Measurements on MgF2 (P42/mnm) find a formation enthalpy of -1120 kJ/mol (298 K, thermochemical tables). PBE0 gives rutile magnesium fluoride a heat of formation of -3.70 eV/atom.

time-dependent r2SCAN predicts that LaVGe3 (P63/mmc) has a TDDFT principal electron energy-loss peak position of 16.4 eV.

at 0 K, r2SCAN gives hexagonal thallium(I) orthovanadate (Tl₃VO₄) (P6₃, No. 173) a maximum r_ij^S of 15.91 pm/V, a n³r^S in the optimum orientation of 163.8 pm/V and a maximum ratio of clamped n³r to the dielectric constant in the field direction of 8.58 pm/V.

r2SCAN+D4 gives triclinic HgVO₃ (P-1, No. 2) a lowest Γ-point optical vibrational wavenumber of 44 cm-1, a maximum zone-center phonon frequency with LO-TO splitting of 1023 cm-1 and a minimum eigenvalue of the static dielectric tensor of 11.23.

PBEsol gives orthorhombic ZrAl₂B₄ (Immm, No. 71) an atomic volume of 10.0 Å^3/atom.

r2SCAN, for the best-conducting or the mean polarisation gives hexagonal Lu₆NiCu₅Si₆ (P-62m, No. 189) (remark: above a zero of ε1 at 0.53 eV that is too damped to count) an energy of the first plasmon for the polarisation of highest conductivity or averaged over polarisations of 16.29 eV.

r2SCAN+rVV10 predicts that hexagonal HgMo₃Se₆ (P-6m2, No. 187) has a calculated E_g (direct) of 0.72 eV.

r2SCAN+rVV10 predicts that rhombohedral Sr₂Y₅As₅ (R-3m, No. 166) has a theoretical density of 4.78 g/cc, an E_compound − E_competing phases of 246 meV/atom, a cohesive energy per atom of 4.69 eV/atom and an electronic density of states at the Fermi level N(E_F) of 0.44 per eV per atom.